| crystal | symmetry | system | method | remark | result | measured |
|---|---|---|---|---|---|---|
| monoclinic MnCr₂TaO₈ | Cm, monoclinic | - | N12 | - | DOS within ~0.4 eV of EF 0.280 states/eV per atom; spin polarization near the Fermi level 56.51 %; maximum local spin moment 2.854 μB | - |
| monoclinic ordered Cs₁.₅Rb₀.₂₅K₀.₂₅CuP | Cm, monoclinic | - | DFT (PBEsol) | - | volume per atom 30.2 Å³ per atom | - |
| triclinic C₁₂H₁₄Cl₄N₄O₂Pt | P1̄, triclinic | at 6 GPa | r2SCAN+D3(BJ) | doubtful | harmonic mean of the directional hole effective masses 5.603 mₑ | - |
| trigonal Ni₂PdFeMn₂ | P3m1, trigonal | - | DFT (PBEsol) | - | volume per atom 12.2 Å³ per atom | - |
| tetragonal GaLiRu₄Ge₂ | P4/mmm, tetragonal | - | DFT (PBEsol) | - | E_form -0.24 eV atom⁻¹ | - |
| monoclinic Sn₂NiP₃ | Cm, monoclinic | - | PET-OMat-S (machine-learned potential) | - | volume per atom 22.4 Å³ per atom | - |
| Ru3Ag2Co7 | P3m1 | - | DFT (PBEsol) | - | cell parameter a 2.618 Å; lattice constant c 24.84 Å; density 10.49 g/cc; mean nearest-neighbour (NN) spacing 2.479 Å | - |
| rhombohedral S | R3̄m, rhombohedral | at 1.5 GPa | SCAN+rVV10 | - | volume per atom 20.3 Å³ per atom | S (Fddd) at ambient pressure: volume 26.15 Å³/atom (293 K, diffraction) |
| rhombohedral Ge | R3̄m, rhombohedral | - | vdW-DF3-opt2 | - | DOS within ~0.2 eV of EF 0.485 states/eV per atom; average Fermi velocity 13.94 10⁵ m/s | - |
| Ba3Ag3Cd2InGe6 | F222 | - | r2SCAN meta-GGA | - | cell parameter a 6.568 Å; cell length b 11.21 Å; lattice constant c 19.66 Å; density 6.934 g/cc; mean nearest-neighbour (NN) spacing 2.826 Å; d_min(In–first shell) 2.788 Å | - |
| B2Br3I3 | Pm | at 4 GPa | DD-RSH-CAM | - | calculated bandgap energy 4.06 eV | - |
| hexagonal InMo₃O₉ | P6mm, hexagonal | +3.6% uniaxial strain along [0001], other dimensions held | r2SCAN meta-GGA | - | calculated bandgap energy 0.00 eV | - |
| rhombohedral Al₂V₃C₂N₃ | R3m, rhombohedral | - | DFT (PBEsol) | - | volume per atom 8.6 Å³ per atom | - |
| D022 Al₃Ti | I4/mmm, tetragonal | - | DFT (PBEsol) | - | ΘD (elastic) 679.2 K | Debye temperature 681 K (single crystal, 295 K, from elastic constants, ultrasonic velocities) |
| orthorhombic TiSe₃ | Cmcm, orthorhombic | +2.4% biaxial strain in the (010) plane | r2SCAN+D3(BJ) | - | strain energy Es 9.394 meV per atom; mean biaxial stress (tension positive) 2.884 GPa | - |
| monoclinic NbRb₂Br₂I₄ | C2/m, monoclinic | +0.5% uniaxial strain along [100] | r2SCAN meta-GGA | - | cell parameter a 10.48 Å; cell length b 11.76 Å; lattice constant c 7.774 Å; density 4.365 g/cc; mean nearest-neighbour (NN) spacing 2.916 Å; d_min(Nb–first shell) 2.547 Å | - |
| Au3AgBi2In2 | Cm | - | r2SCAN meta-GGA | - | calculated bandgap energy 0.00 eV | - |
| tetragonal Ni₂RhW | I4/mmm, tetragonal | -0.5% biaxial strain in the (100) plane | r2SCAN meta-GGA | doubtful: the average over energy may be far from the value at the Fermi level itself, and can even change the other way | DOS within ~0.2 eV of EF 0.664 states/eV per atom | - |
| AuRh7 | Fm-3m | - | PET-MAD-S 1.6 (machine-learned potential) | - | B0 230 GPa | - |
| Mn2CuNiSe4 | P-42m | - | MACE-MPA-0 (machine-learned potential) | without LO-TO splitting | top zone-centre optical mode 229 cm^-1 | - |
| BaSrCoVO6 | F-43m | - | PET-OMat-S (machine-learned potential) | - | volume per atom 11.9 Å³ per atom | - |
| Cd2HgTe3 | P3m1 | - | r2SCAN meta-GGA | - | volume per atom 35.4 Å³ per atom | - |
| monoclinic Mg₂BaSi₂O₇ | C2/c, monoclinic | +1% uniaxial strain along [100] | r2SCAN meta-GGA | - | distance from magnesium to the furthest atom in its first coordination sphere 2.210 Å; average strain perpendicular to the loading direction -0.201 % | - |
| tetragonal BiO₂ | P4₂/mnm, tetragonal | started as rutile | MACE-MPA-0 (machine-learned potential) | - | E_form -1.16 eV atom⁻¹ | - |
| Ca2BiNbO6 | C2/m | -3% uniaxial strain along [010], other dimensions held | SevenNet-0 (machine-learned potential) | - | strain energy Es 8.352 meV per atom; uniaxial stress σ (positive in tension) -6.301 GPa | - |
| monoclinic NiN₄H₆O₄ | C2/m, monoclinic | at 4 GPa | HSE06 hybrid DFT | - | calculated bandgap energy 3.03 eV | - |
| orthorhombic BiAg₆Au₂ | Immm, orthorhombic | +0.75% shear strain between [100] and [001] | DFT (PBEsol) | - | calculated bandgap energy 0.00 eV | - |
| tetragonal ordered Cs₀.₅K₀.₅HCl₂ | I422, tetragonal | on the lattice of CsKH2Br4 | HSE06 hybrid DFT | - | mean nearest-neighbour (NN) spacing 2.095 Å; average distance from the Cl site to the atoms in its nearest-neighbour shell 1.559 Å | - |
| cubic AlRuSr₂O₆ | Fm3̄m, cubic | +1% biaxial strain in the (001) plane | MACE-MPA-0 (machine-learned potential) | not the ground state | strain energy Es 1.853 meV per atom; mean biaxial stress (tension positive) 2.471 GPa | - |
| Pb2As2S3Po2 | P-3m1 | - | rVV10 | without LO-TO splitting | top zone-centre optical mode 232 cm^-1 | - |
| cubic SnMg₆O₈ | Fm3̄m, cubic | +0.75% biaxial strain in the (001) plane | HSE06 hybrid DFT | - | density 4.164 g/cc; mean nearest-neighbour (NN) spacing 2.082 Å; d_min(Mg–first shell) 2.120 Å; distance from magnesium to the furthest atom in its first coordination sphere 2.151 Å; lattice strain perpendicular to the (001) planes -0.571 % | - |
| Cr2B | I4/mcm | at 1.5 GPa | HSE06 hybrid DFT | - | DOS within ~0.2 eV of EF 0.373 states/eV per atom | - |